Simulation summary

According to mBJ, Y6Sc4InGaN12 (C2/m) has an average electron effective mass of 0.42 m_e.
According to LDA, the (110) face of cubic LiMg2Ga (Fm-3m) (6.9 Å film) has a mean NN distance of 2.815 Å, a z_max − z_min of the slab's atomic positions of 5.228 Å and a closest atom–atom distance of 2.798 Å.
At the PBE level, the (010) face of orthorhombic ordered Sn0.5Ge0.5O2 (Cmmm) (13.1 Å film) shows a calculated smallest valence-to-conduction band gap at the same k-point of 1.056 eV.
According to r2SCAN, substitutional sulfur on the arsenic site in chalcopyrite magnesium silicon arsenide (1 in 16) has a lattice parameter along the a axis of 5.877 Å, a unit-cell edge length c of 10.78 Å, an average distance from the impurity site to the 4 nearest atoms of 2.477 Å and an atomic volume change ΔΩ/Ω0 of -0.437 %.
According to LDA, an atomically thin sheet of monoclinic ordered Hf0.5Ti0.5S2 (P2/m) (1 layer) has a calculated smallest valence-to-conduction band gap at the same k-point of 0.343 eV.
According to PET-OMat-S (machine-learned potential), the (100) face of tetragonal Ba2TiMnSb4 (I-4m2) (4.4 Å film) has a γ_surf of 0.53 J/m^2.
According to r2SCAN, an atomically thin sheet of monoclinic VSnS4 (P2/m) (3 layers) has a calculated VBM–CBM gap of 0.00 eV.
At the HSE06@PBE level, a (10-10) thin film of aluminum arsenide (AlAs) (about 14 Å thick, with N for the outermost As) shows a VBM depth below vacuum of 5.14 eV.
According to PBE, the (10-10) face of trigonal CoCu3Sn4 (P-3m1) (7.0 Å film) (remark: doubtful: it includes the strain energy of another functional's geometry) has a γ_surf of 1.13 J/m^2.
At the PBEsol level, orthorhombic WNbO4 (Cmmm) shows a DOS near EF (about ±0.2 eV) of 0.475 states/eV per atom.
At the r2SCAN level, cubic ordered AuAl0.5Ga1.5 (Pn-3m) shows an average volume per atom of 18.5 Å3/atom.
According to PBEsol, substitutional scandium on the yttrium site (18-fold site) in hexagonal YNi4B (P6/mmm) (16.7% Sc) has a DOS near EF (about ±0.4 eV) of 0.567 states/eV per atom.
In the lab, PbS (Fm-3m) shows an ionisation energy of 5 eV (photoemission threshold). According to SCAN, the (110) face of galena (lead sulfide) (Fm-3m) (10.6 Å film) has a VBM depth below vacuum of 4.55 eV.
Measurements on BN (hexagonal (layered), P63/mmc) find a smallest direct gap of 6.42 eV (film, 300 K, photocurrent excitation spectroscopy). At the PBE0@PBE level, the (110) face of cubic boron nitride (6.4 Å film) shows a calculated smallest valence-to-conduction band gap at the same k-point of 4.792 eV.
At the optB88-vdW level, an atomically thin sheet of HfSnZr2O8 shows a VBM depth below vacuum of 8.05 eV.
At the HSE06 level, rhombohedral SnSb2Te4 (R-3m) shows a calculated smallest valence-to-conduction band gap at the same k-point of 0.287 eV.
At the PBE level, substitutional oxygen on the hydrogen site (1-fold site) in orthorhombic lithium aluminum hydride (LiAlH4) (Cmm2) (under +0.75% of biaxial strain in the (110) plane, 12.5% O) shows a calculated largest spacing between adjacent energy levels near the Fermi level of 2.399 eV and a calculated gap between the highest occupied and lowest unoccupied levels of 0.000 eV.
According to SevenNet-l3i5 (machine-learned potential), the (11-20) face of trigonal CoNi2Si6 (P-3m1) (7.6 Å film) has a γ_surf of 1.29 J/m^2.
At the PBEsol level, the (11-20) face of trigonal Si2CGe (P3m1) (3.5 Å film) shows an electron affinity (EA) of 4.52 eV.
According to PBE, the (010) face of monoclinic La2ScInO6 (P21/c) (8.6 Å film) has a mean NN distance of 2.154 Å, a z_max − z_min of the slab's atomic positions of 7.545 Å and a closest atom–atom distance of 2.010 Å.
According to PET-OMat-S+D3(BJ) (machine-learned potential), an atomically thin sheet of trigonal ordered In0.5Ga0.5Se (P-3m1) (1 layer) has an E_form of -0.44 eV per atom.
According to PBE+D3(BJ), a sheet of ZnPS3 (C2/m) (2 layers) has a mean NN distance of 2.143 Å, a thickness d from the bottommost to the topmost atom of 9.627 Å and a mean interlayer spacing ⟨d⟩ of 6.401 Å.
According to r2SCAN+D3(BJ), monoclinic Ga8TeSSe6 (Cm) has a mh* (harmonic average over directions) of 0.321 m_e and a mixing energy relative to Ga4TeSe3 and Ga4SSe3 in the Cm structure of 4.372 meV per atom.
At the MACE-MPA-0 (machine-learned potential) level, the (010) face of monoclinic SnGe2SeTe2 (Cm) (8.3 Å film) shows a γ_surf of 0.18 J/m^2.
According to LDA, the (010) face of orthorhombic ordered Ge0.25Si0.75O2 (Immm) (9.0 Å film) has a VBM depth below vacuum of 8.07 eV.
According to HSEsol, an atomically thin sheet of ordered CrBr1.5Cl1.5 (remark: doubtful: it includes the strain energy of another functional's geometry) has an enthalpy of mixing from the two-dimensional end members CrBr3 and CrCl3 of the same structure type of 4.721 meV per atom.
According to PBEsol, the (11-20) face of trigonal ordered Cs0.5K0.5Br (P-3m1) (4.7 Å film) has an electron affinity (EA) of 1.74 eV.
According to PBEsol+D3(BJ), an atomically thin sheet of ordered GaSe0.625Te0.375 has an average electron effective mass of 0.16 m_e.
At the PBE level, a neutral silicon vacancy (site 4 of 5) in trigonal GeSi5C5Sn (P3m1) (36-atom cell) shows a DOS near EF (about ±0.4 eV) of 0.220 states/eV per atom.
According to MACE-MPA-0 (machine-learned potential), orthorhombic PdNiGeSi (Pmc21) has a bulk elastic modulus of 131 GPa.
According to GFN1-xTB (tight binding), neutral tungsten on the niobium site in orthorhombic NbWS4 (Pmma) (24-atom cell) has a DOS near EF (about ±0.4 eV) of 0.482 states/eV per atom.
According to PBEsol, a neutral carbon vacancy (site 2 of 2) in hexagonal tantalum carbide (TaC) (P63mc) (32-atom cell) has a mean outward NN displacement Δr around the defect of -0.209 Å and a largest host-atom relaxation distance of 0.227 Å.